Calculated properties

According to PBE+D3(BJ), ordered TiS0.25Se1.5Te0.25 in P3m1, no. 156 has a volume of 20.8 Å³/atom.

According to r²SCAN, Cs2O in Pnnm, no. 58 has a density of 4.752 g/cm³, a mean distance to the nearest neighbour of 2.825 Å, a lattice constant b of 7.178 Å and a shortest distance from Cs to another atom of 2.825 Å. Experiment gives Cs2O (hexagonal, R-3m) a density of 4.65 g/cm³ (298 K).

According to r²SCAN, CaF2-type CoSi2 (+2% (001) biaxial strain) has a density of states within about 0.2 eV of the Fermi level of 0.329 states/eV per atom and a mean Fermi velocity of 7.730 10⁵ m/s.

According to SevenNet-l3i5 (machine-learned potential), a two-dimensional crystal of ordered W0.5Mo0.5Te2 (under an in-plane biaxial strain of +4%) has an energy relative to the unstrained cell of 23.80 meV/atom and a mean in-plane stress, positive in tension of 2.261 N/m.

According to PBE0@PBE, BeZn3S4 in P3m1, no. 156 (-1% (11-20) biaxial strain) has a calculated smallest direct gap of 4.625 eV.

According to GGA-PBEsol, CdMnSe2 in R-3m, no. 166 has a formation energy of -0.36 eV/atom.

According to GGA-PBE, Fe2IrPd in P4/mmm, no. 123 (+1.6% (001) biaxial strain) has a largest spin moment on one atom of 2.923 μB, an energy relative to the unstrained cell of 5.049 meV/atom and a mean in-plane stress, positive in tension of 3.358 GPa.

At the GGA-PBEsol level, MoNbAl6 in C2/m, no. 12 (under an applied pressure of 8 GPa) shows a lattice constant a of 9.083 Å, a lattice constant b of 3.773 Å, a lattice constant c of 7.402 Å, a density of 5.029 g/cm³, a mean distance to the nearest neighbour of 2.632 Å and a mean distance from the Mo site to its 12 nearest neighbours of 2.732 Å.

At the GGA-PBEsol level, Cs2CuAsBr6 in P4/mmm, no. 123 (under an applied pressure of 6 GPa) shows a lattice constant a of 5.059 Å, a lattice constant c of 10.11 Å, a density of 5.673 g/cm³, a mean distance to the nearest neighbour of 2.711 Å, a shortest distance from As to its first shell of neighbours of 2.530 Å and a longest distance from As to its first shell of neighbours of 2.562 Å.

At the HSE06@PBE level, Mg2SnSiN4 in I-4 (-1% biaxial strain in the (001) plane) shows a calculated smallest direct gap of 3.697 eV.

According to HSE06@PBE, SrZn2P2 in P-3m1, no. 164 (+4.5% [11-20]/[0001] shear strain) has a calculated band gap of 1.42 eV. As measured, SrZn2P2 (P-3m1) has an optical gap of 1.7 eV (an indirect gap, at an unstated temperature, from a diffuse-reflectance Tauc plot, on a powder).

According to PET-MAD-S 1.6 (machine-learned potential), PbSnCdSe3 in I4mm, no. 107 (under an applied pressure of 4 GPa) has a volume of 25.1 Å³/atom.

According to GGA-PBEsol, GeSi5C6 in P3m1, no. 156 (keeping the SnSi5C6 lattice) has an elastic constant C33 of 448.4 GPa and an elastic constant C44 of 145.7 GPa.

According to GGA-PBE, chalcopyrite AgGaSe2 (remark: doubtful: the gap is so narrow that the bands may be crossed or inverted) has a calculated smallest direct gap of 0.141 eV. As measured, it has a band gap of 1.83 eV (chalcopyrite, 300 K).

According to HSE06@PBE, LiCaP in P-62m has a calculated band gap of 2.35 eV.

According to r²SCAN, K2PO3F in Pnma, no. 62 (remark: doubtful) has a hole mass (harmonic mean over directions) of 3.451 m_e.

At the GGA-PBE level, α-Ga4GeO8 in C2/m, no. 12 (under an applied pressure of 3 GPa) shows a calculated smallest direct gap of 2.182 eV.

According to PET-MAD-S 1.6+D3(BJ) (machine-learned potential), W2MoS6 in P3m1, no. 156 (remark: without LO-TO splitting) has a highest zone-center phonon frequency of 443 cm-1.

At the GGA-PBEsol level, V2W3C2N3 in Pm, no. 6 (-1.5% (001) biaxial strain) shows a density of states within about 0.2 eV of the Fermi level of 0.181 states/eV per atom.

According to EAM (force field), W2Mo3 in C2/m (+0.75% uniaxial strain along [100]) has a volume of 15.9 Å³/atom.

At the PBE0@PBE level, ordered Hg0.25Zn0.75Se0.5Te0.5 in Pmm2, no. 25 (uniaxially strained by +1% along [100]) shows a calculated smallest direct gap of 1.948 eV.

At the LDA level, Sn2Pt2S7Se in P3m1 (-2.25% biaxial strain in the (0001) plane) shows a hole mass (harmonic mean over directions) of 0.530 m_e.

At the SevenNet-l3i5 (machine-learned potential) level, GeTiO4 in F-43m shows a volume of 23.2 Å³/atom.

According to rVV10, MnZnCl2Br2 in C2/m, no. 12 has a bulk modulus of 25 GPa.